Computed values

Calculations on Ba2NiO6Pt in No. 156 with WC (remark: doubtful) yield a hole effective mass (harmonic mean over directions) of 4.606 mₑ.

With HISS, we obtain for GaMn2S8V3 in No. 166 (remark: not the ground state) a maximum local spin moment of 4.508 μ_B.

With HSE06+D3, we obtain for Ga2O11Si4 in No. 2 (on the lattice of Al2Si4O11) a mean nearest-neighbour distance of 1.630 Å and an average Ga-site bond length (5 nearest neighbors) of 1.881 Å.

Calculations on Cs2NpI6 in Fm-3m with PBEsol yield a density of 5.212 g/cm³, a mean nearest-neighbour distance of 3.224 Å, a lattice parameter a of 11.72 Å and an average first-shell bond length around the I site of 2.961 Å.

Calculations on Fe4Ga5Ir in No. 123 with PBEsol+DMFT yield a largest long-lived d-shell local moment in the paramagnetic state of 0.722 μ_B, a maximum instantaneous local moment of a d shell of 1.821 μ_B and an effective mass enhancement of 1.770.

With vdW-DF3-opt1, we obtain for C10H6N4O4 in No. 69 (at 1 GPa) an average volume per atom of 8.8 Å3/atom. In experiments on C10H6N4O4 (Fmmm) at ambient pressure, the volume is 9.86 Å³/atom (293 K, diffraction).

With r²SCAN, we obtain for CCdZr2 in No. 194 a density of 6.936 g/cm³, a mean nearest-neighbour distance of 2.524 Å, a lattice parameter a of 3.332 Å, a unit cell dimension c of 15.28 Å and an average Cd-site bond length (12 nearest neighbors) of 3.270 Å.

With r²SCAN, we obtain for Ga2LaPdSi in No. 107 a density of 7.059 g/cm³, a mean nearest-neighbour distance of 2.584 Å, a lattice parameter a of 4.303 Å, a unit cell dimension c of 10.49 Å and an average Ga-site bond length (4 nearest neighbors) of 2.590 Å.

Calculations on CrH6Na3 in No. 12 (-0.5% biaxial strain in the (001) plane) with r²SCAN yield a magnetic moment per atom of 0.30 Bohr magnetons per atom.

With vdW-DF-C09, we obtain for BaO3Ti in No. 38 an electron band mass of 0.65 mₑ. Experiment gives BaO3Ti (P4mm) an electron mass of 6.5 m_e (n-type).

With LDA, we obtain for CdCsF6NiRb in No. 216 (spins ferromagnetic) a maximum local spin moment of 1.652 μ_B.

With SevenNet-l3i5 (machine-learned potential), we obtain for Ba7In3O2 in No. 65 (remark: without LO-TO splitting) a highest-frequency Γ mode without LO–TO splitting of 161 cm^-1.

With SevenNet-0 (machine-learned potential), we obtain for As2CuMnY in No. 119 (remark: not the ground state) a heat of formation of -0.57 eV/atom.

With PET-OMAD-S (machine-learned potential), we obtain for AlSb5Y4 in No. 87 an average volume per atom of 27.7 Å3/atom.

With r²SCAN, we obtain for CoPd5Si3 in I-4m2 a DOS within ~0.2 eV of EF of 0.336 states/eV per atom, a shear modulus (VRH average) of 59.69 GPa, an isotropic Young's modulus in the Voigt–Reuss–Hill (VRH) scheme of 161.3 GPa, a second-order elastic constant C11 of 261.2 GPa, a second-order elastic constant C12 of 154.6 GPa and a second-order elastic constant C13 of 125.2 GPa.

With HSE06+D3(BJ), we obtain for Al2Ga2SSe5 in No. 164 (remark: doubtful) a calculated energy gap of 0.34 eV.